First-principles data

Compound; Symmetry; Functional; Result; lab value
Sr₂PdH₃; Immm, No. 71; DFT-r2SCAN; calculated band gap 0.00 eV; -
TlTaO₃; Pm3̄m, No. 221; r2SCAN+rVV10; "density-of-states mass of the electrons 3.486 mₑ; electron mass in the lightest direction 0.48 mₑ; electron mass in the heaviest direction 0.48 mₑ; electrons' distance to the next band at their edge 2.53 eV; density-of-states mass of the holes 1.343 mₑ; hole mass in the lightest direction 0.513 mₑ"; -
TlNi2S2; I4/mmm; r2SCAN, for the best-conducting or the mean polarisation; energy of the lowest plasmon for the best-conducting or the mean polarisation 1.30 eV; -
BN; P6̄m2, No. 187; DFT-r2SCAN; formation energy -1.37 eV per atom; BN (phase not stated): formation enthalpy -1.318 eV/atom (298 K)
LiSr₂PdH₆; P4/mmm, No. 123; r2SCAN with the coupling to phonons; Sommerfeld coefficient γ in r2SCAN 6.73 mJ/(mol K²); -
RbBaBr₃; R3c, No. 161; DFT-r2SCAN; electronic permittivity by r2SCAN 2.59; -
LuZnF₅; I4̄, No. 82; DFT-r2SCAN; "density 4.99 g/cm³; cohesive energy 4.96 eV/atom"; -
HfGeTe; P4/nmm; DFT-r2SCAN; volume 23.8 Å³ per atom; volume 21.22 Å³/atom (diffraction)